First-principles data

Formula, Space group, Case, Functional, Remark, Result, measured
Co4GaTi3, "P4/mmm, No. 123", -, r2SCAN meta-GGA, -, D_calc 7.26 g/cm^3; energy above the lowest-energy combination of other phases 27 meV/atom; cohesive energy (E_coh) 4.91 eV atom⁻¹; density of states at the Fermi level 0.36 per eV per atom, -
CuCd2GaS4, I-42m, elements: metals, r2SCAN meta-GGA, -, E_form of the lowest-energy stoichiometric antisite pair 0.16 eV, -
Mg2OsY3, "P4/mmm, No. 123", (001) facet, r2SCAN meta-GGA, -, surface energy 0.76 J/m^2, -
Co4Ga13, "C2/m, No. 12", "(110) facet, no spin", r2SCAN meta-GGA, -, surface energy 0.70 J/m^2, -
epsilon-dititanium nitride, -, (210) facet, r2SCAN meta-GGA, "on (210), with the saddle 1.19 eV below the gas", r2SCAN activation energy for H2O dissociation from the gas phase 0.00 eV, -
CdK2S4Si, "C2, No. 5", -, r²SCAN+rVV10, -, heat of formation -1.15 eV atom⁻¹, -
NiO2Rb2, "I4/mmm, No. 139", (110) facet, r2SCAN meta-GGA, "on (110), C next to Ni, H to Ni, O and Rb", kinetic barrier to dissociation of surface-bound CH4 with the r2SCAN meta-GGA 1.70 eV; r2SCAN activation energy for CH4 dissociation from the gas phase 1.58 eV; energy of the CH4 dissociation transition state with the r2SCAN functional 1.58 eV, -
cubic strontium nickelate, -, (221) facet, r2SCAN meta-GGA, -, surface energy 0.95 J/m^2, -
alpha-zinc molybdate, -, start: r²SCAN, GW (G₀W₀@r²SCAN), -, theoretical energy gap 6.20 eV, "optical gap 3.96 eV (roughly, as the cut-off of a 2 mm thickness, at an unstated temperature, by optical transmission, on a single crystal)"
K2OS3U, "Pnma, No. 62", (101) facet, r2SCAN meta-GGA, -, surface energy 0.26 J/m^2, -
BaF10Te2, "C2/c, No. 15", (100) facet, r²SCAN+rVV10, -, surface energy 0.23 J/m^2, -
In4NdNi, "Cmcm, No. 63", -, r2SCAN meta-GGA, 4f moments left out, net magnetic moment μ 0.00 μ_B/atom, -
MnPZr, "Pnma, No. 62", -, r2SCAN meta-GGA, -, surface energy γ of the lowest-energy face in its most stable termination 1.67 J/m^2; work function of the most stable termination of the lowest-energy surface 3.97 eV, -
Cu4Mg8Y, "I4/mmm, No. 139", -, r2SCAN meta-GGA, -, average volume per atom 18.4 Å^3/atom, -
AcGa3Zn, "I4mm, No. 107", -, r²SCAN+rVV10, -, theoretical energy gap 0.00 eV, -
InGeSe3, P-31m, interstitial Ni, "the study of a defect (r²SCAN+rVV10, against HSE06's band edges)", -, ΔH_f of the defect at E_F = E_VBM + E_g/2 in its most favorable growth limit 0.60 eV; interstitial E_f at E_F = E_g/2 (elemental chemical potential) 0.26 eV, -